With LDA, we obtain for InB2 (P6/mmm) a volume of 11.2 Å³/atom.

With PET-MAD-S 1.6 (machine-learned potential), we obtain for LaSr₃Pd (I4mm, no. 107) (remark: without LO-TO splitting) a highest zone-center phonon frequency of 146 cm-1.

With PBEsol, we obtain for Ti₂NbAl (P4/mmm, no. 123) an elastic Debye temperature of 415.7 K.

With r2SCAN+D3(BJ), we obtain for V2Re2Se5Te3 (P3m1) (remark: doubtful) a net magnetic moment of 0.30 μB/atom.

With r2SCAN, we obtain for SrCdS₂O₈ (R-3, no. 148) an elastic constant C33 of 77.78 GPa, an elastic constant C44 of 40.04 GPa, a Poisson's ratio (Hill average) of 0.294, a longitudinal speed of sound in a polycrystal of 4.973 km/s, a transverse speed of sound in a polycrystal of 2.686 km/s and an elastic Debye temperature of 384.1 K.

Calculations on NaNbO3 (Pm-3m) (at 2 GPa) with PET-OMat-S+D3(BJ) (machine-learned potential) (remark: without LO-TO splitting) yield a highest zone-center phonon frequency of 543 cm-1.

Calculations on Au₂HgSiSeTe₃ (P1, no. 1) with HSE06 yield a theoretical smallest direct gap of 0.675 eV.

Calculations on stannous oxide (Pmn2₁, no. 31) (strained +3.6% in shear between [001] and [010]) with HSE06+D3(BJ) yield a theoretical band gap of 2.05 eV. As measured, unstrained SnO (P4/nmm) has a band gap of 0.7 eV (indirect, optical absorption).

With MACE-MPA-0 (machine-learned potential), we obtain for Nb2AlGa (P2/c) a formation energy of -0.25 eV/atom.

With PBEsol, we obtain for Ba₄RuAu (C2/m, no. 12) a lowest optical phonon at the zone centre (negative if imaginary) of -56.83 cm⁻¹.

Calculations on Ni₄ZnO₈ (R-3m, no. 166) with WC yield a density of states within about 0.4 eV of the Fermi level of 0.446 states/eV per atom, a spin polarisation near the Fermi level of 16.54 % and a largest spin moment on one atom of 1.396 μB.

With Stillinger-Weber (force field), we obtain for 4H-zinc sulphide (P6₃mc, no. 186) a volume of 19.7 Å³/atom. Experimentally, it has a volume of 19.81 Å³/atom (4-layer polytype, diffraction).

With EAM (force field), we obtain for Ni₂AgCu₂Al₅ (C2/m, no. 12) (under biaxial strain of -2.4% in the (010) plane) (remark: doubtful: it relaxed to a cell whose proportions differ from the given one's by over 8%) a volume of 15.7 Å³/atom.

Calculations on indium bismuthide (P-6m2, no. 187) (-1% [0001] uniaxial strain) with rev-vdW-DF2 yield a mean Fermi velocity of 9.297 10⁵ m/s.

With LDA, we obtain for SbSe₂ (C2/m, no. 12) (under biaxial strain of +1% in the (001) plane) a hole mass (harmonic mean over directions) of 0.207 m_e.

With HSE06+D3, we obtain for alpha-CF4 (C2/c) (at 1 GPa) (remark: doubtful: two programs disagree under rVV10) a hole mass (harmonic mean over directions) of 7.788 m_e.

Calculations on Sr₂RuBiO₆ (Fm-3m, no. 225) with HSE06 yield a largest spin moment on one atom of 2.229 μB.

With r2SCAN+D3(BJ)-ATM, we obtain for Y₅SiSe₄ (I4/m, no. 87) a volume of 24.0 Å³/atom.

With BEEF-vdW, we obtain for C₁₀H₁₂N₂O₄ (P-1, no. 2) a formation energy of -0.39 eV/atom.

Calculations on MnRu₄CuGa₂ (P4/mmm, no. 123) with PBEsol yield a net magnetic moment of 0.27 μB/atom.

With PBEsol, we obtain for In₃BAl₂Sb₆ (Pmm2, no. 25) a volume of 29.6 Å³/atom.

With MACE-MPA-0 (machine-learned potential), we obtain for Sb₄N₆O (Pnnm, no. 58) a lowest optical phonon at the zone centre (negative if imaginary) of 41.94 cm⁻¹.

Calculations on MgZrCoRh (P-42m, no. 111) (using the MgZrRuRh cell parameters) with PBEsol yield a density of states within about 0.4 eV of the Fermi level of 0.456 states/eV per atom, a shear modulus (Hill average) of 57.77 GPa, a Young's modulus (Hill average) of 149.7 GPa, an elastic constant C11 of 189.8 GPa, an elastic constant C12 of 109.0 GPa and an elastic constant C13 of 77.80 GPa.

Calculations on Ta₂TiSiC₄ (P3m1, no. 156) (P3m1 atomic arrangement with 20% mixed pairs) with PBEsol yield a density of states within about 0.4 eV of the Fermi level of 0.289 states/eV per atom and an energy relative to the P3m1 order with 40% unlike pairs of -4.778 meV/atom.